DFT results

Calculations on zinc silicon nitride [R-3m, No. 166] with GLLB-SC yield an electron band mass of 0.45 m_0.

With SevenNet-0 (machine-learned potential), we obtain for Cu2MnZrTe4 [Fmm2, No. 42] a cell volume per atom of 29.9 Å^3/atom.

With PET-MAD-S 1.6+D3(BJ) (machine-learned potential), we obtain for ordered Zn0.125Hg0.875S0.125Se0.875 [P3m1, No. 156] a ΔEf of -0.31 eV atom⁻¹.

Calculations on RbHgScF6 [P312, No. 149] with r2SCAN+rVV10 yield a cell volume per atom of 18.6 Å^3/atom.

Calculations on B3N2P [I-4m2] (+0.75% biaxial strain in the (110) plane) with GFN1-xTB (tight binding) yield a cell volume per atom of 7.9 Å^3/atom.

With PBEsol, we obtain for CoB [Pnma] (remark: without LO-TO splitting) a top zone-centre optical mode of 721 cm^-1.

With MS2, we obtain for ordered Rb0.5K0.5MgP [P4mm, No. 99] (remark: doubtful: it includes the strain energy of another functional's geometry) a ΔEf of -0.73 eV atom⁻¹.

With SCAN, we obtain for NbNi2In [P4/mmm] a cell volume per atom of 15.0 Å^3/atom.

Calculations on Ti2Co [I4/mcm] with PBEsol yield a ΔEf of -0.29 eV atom⁻¹.

Calculations on CuTl3Sb2Te2 [P-4m2, No. 115] (at the lattice parameters of CuIn3Sb2Te2) with PET-OMAD-S (machine-learned potential) (remark: without LO-TO splitting) yield a top zone-centre optical mode of 190 cm^-1.

Calculations on Sc3Ru3BP2 [P-62m, No. 189] with PBEsol yield a C33 of 252.4 GPa, a C44 of 135.8 GPa, a Poisson's ratio (Voigt–Reuss–Hill average) of 0.245, a speed of sound (longitudinal, polycrystalline) of 7.131 km/s, a transverse sound velocity vt of the polycrystalline aggregate of 4.142 km/s and a Debye temperature from elastic constants of 571.3 K.

With LAK, we obtain for CsIn4Cl5 [I4/m] (remark: doubtful: it includes the strain energy of another functional's geometry) a ΔEf of -1.39 eV atom⁻¹.

Calculations on AgFeS2 [I-4] with LDA yield a magnetization M of 0.00 μB/atom.

Calculations on Au3SnBiSb [Cmcm, No. 63] with PBEsol yield a bulk modulus B of 87 GPa.

In the lab, As2CuO4 (P42/mbc) shows a net moment of 0.15 μB/atom (at 1.85 K, by SQUID magnetometry, on randomly oriented crystals). Calculations on As2CuO4 [P4/ncc, No. 130] with LDA (remark: not the ground state) yield a magnetization M of 0.10 μB/atom.

With r²SCAN, we obtain for YAg4In [F-43m] (remark: doubtful: the average over energy may be far from the value at the Fermi level itself, and can even change the other way) a density of states within about 0.2 eV of the Fermi energy of 0.147 states/eV per atom.

With r²SCAN, we obtain for YSc2InN [P4/mmm] a density of states within about 0.2 eV of the Fermi energy of 0.473 states/eV per atom, a direction-averaged Drude plasma frequency of 2.949 eV, an in-plane Drude plasma frequency of 2.940 eV, a c-axis unscreened plasma energy of 2.966 eV, a ρ0λ averaged over transport directions of 20.96 10⁻¹⁶ Ω m² and a basal-plane ρλ of 20.84 10⁻¹⁶ Ω m².

With PBEsol, we obtain for Be3MgCd2Se6 [C2, No. 5] a mean clamped-ion dielectric constant of 6.469 and a polarization-averaged long-wavelength refractive index of 2.543.

With HSE12s, we obtain for Au2ZnGa2 [P-3m1, No. 164] (at the lattice parameters of Pt2ZnGa2) a computed band gap of 0.00 eV.

With PBEsol, we obtain for InAl2NAs2 [P3m1] a C44 of 31.40 GPa, a Poisson's ratio (Voigt–Reuss–Hill average) of 0.303, an empirically predicted hardness HV of 5.651 GPa, a speed of sound (longitudinal, polycrystalline) of 5.377 km/s, a transverse sound velocity vt of the polycrystalline aggregate of 2.859 km/s and a Debye temperature from elastic constants of 349.8 K.

With r²SCAN, we obtain for InB4N2As3 [R3m, No. 160] a ΔEf of 0.10 eV atom⁻¹.

With MACE-MPA-0 (machine-learned potential), we obtain for PbSbO2Br [Cmcm] a ΔEf of -1.40 eV atom⁻¹.

With M06, we obtain for ScAgCr2O8 [I-4m2] a computed min. direct gap of 2.894 eV.

With evGW0@r2SCAN, we obtain for Sr2ZnO3 [Pnma] a computed min. direct gap of 4.663 eV.

Calculations on Ag4LiI5 [R-3m] (on the lattice of Na4LiI5) with r²SCAN yield a computed band gap of 1.81 eV.

With LDA, we obtain for ordered Ga0.8Al0.2N [I-4, No. 82] a cell volume per atom of 10.9 Å^3/atom.

With r²SCAN, we obtain for LaCuGa2 [R-3m, No. 166] a basal-plane ρλ of 13.18 10⁻¹⁶ Ω m² and a c-axis resistivity scaling figure of merit (ρ0λ) of 21.18 10⁻¹⁶ Ω m².

Calculations on In2Ga2N3As [Pmm2, No. 25] (under biaxial strain of +3.6% in the (010) plane) with HSE03 yield a computed band gap of 0.00 eV.

With LDA, we obtain for GaAlNP [R3m, No. 160] (2 GPa) a computed band gap of 0.00 eV.

Calculations on VAlC2 [P3m1, No. 156] with PBEsol yield a resistivity ρ at 300 K of 47.0 μΩ-cm.

Calculations on B3NP2 [Imm2, No. 44] with GLLB-SC yield a hole eff. mass (directional harmonic avg.) of 0.302 m_0.

With r²SCAN, we obtain for CdCu2Zn4 [I4/mmm, No. 139] a theoretical density of 8.209 g cm⁻³, a mean nearest-neighbour (NN) spacing of 2.542 Å, a lattice parameter a of 6.411 Å, a unit cell dimension c of 4.932 Å and an average Cd-site bond length (20 nearest neighbors) of 3.141 Å.